First-principles data

formula; symmetry; system; experimental value; method; remark; result
Co2Al5; P63/mmc; neutral Co vacancy (6-fold site), 28-atom cell, Co-rich; -; r2SCAN meta-GGA; -; formation energy 1.5 eV
Ta4NbMoC3; P3m1; neutral Ta vacancy (site 1 of 4), 36-atom cell, from the pure elements; -; DFT (PBEsol); -; formation energy 5.3 eV
antiperovskite Rb3AuO; Pm-3m; neutral Ar interstitial, 40-atom cell, from the pure elements; -; MACE-MPA-0 (machine-learned potential); -; formation energy 0.2 eV
Hf3CSb; Cmcm; (100) surface, 3.5 Å film; -; r2SCAN meta-GGA; -; work function Φ 3.5 eV
VW2; I4/mmm; -; -; DFT (PBEsol); -; "near-Fermi-level density of states (DOS, window half-width ≈ 0.2 eV) 0.442 states/eV per atom; mean Fermi speed 7.030 10⁵ m/s"
Ga3RuMg2; R-3m; aluminum on the gallium site, 1 in 12; -; DFT-LDA; -; near-Fermi-level density of states (DOS, window half-width ≈ 0.4 eV) 0.402 states/eV per atom
Mo2O3; R-3c; -; -; DFT (PBEsol); -; volume 10 A^3/atom
Sn2AuCo3; P-3m1; (10-10) surface, 7.5 Å film; -; DFT-LDA; -; net magnetization 0.7 μB per atom
Ni3Cu4; C2/m; (001) surface, 5.2 Å film; -; r2SCAN+rVV10; -; work function Φ 4.5 eV
CuHfSc2; P4/mmm; -; -; DFT (PBEsol); -; bulk modulus B0 87 GPa
PdScSi; P-6m2; (11-20) surface, 4.2 Å film; -; HSE06 hybrid DFT; -; near-Fermi-level density of states (DOS, window half-width ≈ 0.2 eV) 0.430 states/eV per atom
Rh3MgB; Pm-3m; gallium on the boron site, 25% Ga; -; DFT (PBEsol); -; near-Fermi-level density of states (DOS, window half-width ≈ 0.4 eV) 0.781 states/eV per atom
Ca3Al2Si2; Immm; -; volume = 23.85 Å³/atom (diffraction); r2SCAN meta-GGA; -; volume 24 A^3/atom
Rh3Ti2; -; (001) film, about 8 Å thick, with Ni for the outermost Rh; -; HSE06 hybrid DFT; -; work function Φ 5.1 eV
Pd4Sr2As3; I-4m2; cobalt on the palladium site (3-fold site), 1 in 20; -; HSE06 hybrid DFT; -; near-Fermi-level density of states (DOS, window half-width ≈ 0.4 eV) 0.289 states/eV per atom
Sn3HfS5Se3; Pm; sheet, 2 layers; -; rVV10; -; electron affinity 5.9 eV
AlGa4La5; P4/mmm; (101) surface, 10.9 Å film; -; HISS; doubtful: it includes the strain energy of another functional's geometry; surface energy γ 1.2 J/m2
GaCu2AgSc4; R-3m; (10-10) surface, 4.0 Å film; -; r2SCAN+D3(BJ); -; surface energy γ 1.7 J/m2
Ni3CaSb2; C2/m; (100) surface, 7.1 Å film; -; DFT (PBEsol); -; work function Φ 4.1 eV
InZr3CN; P-3m1; neutral vacancy on the nitrogen sublattice, 36-atom cell; -; BEEF-vdW; -; near-Fermi-level density of states (DOS, window half-width ≈ 0.4 eV) 0.399 states/eV per atom
MgYPt4Al2; -; (11-20) film, about 9 Å thick (on the ordered crystal's own axes), with Li for the outermost Mg; -; DFT (PBEsol); -; calculated band-gap energy 0.0 eV
beta-RbCrCl3; C2/m; (100) surface, 18.0 Å film; -; DFT (PBEsol); not the ground state; net magnetization 0.8 μB per atom
In4GaAs4Sb; Imm2; (010) surface, 8.6 Å film; -; HSE06 hybrid DFT; -; electron affinity 3.8 eV
Cr2Ti2CN3; R-3m; (11-20) surface, 7.4 Å film; -; HSE06 hybrid DFT; doubtful: it includes the strain energy of another functional's geometry; surface energy γ 2.9 J/m2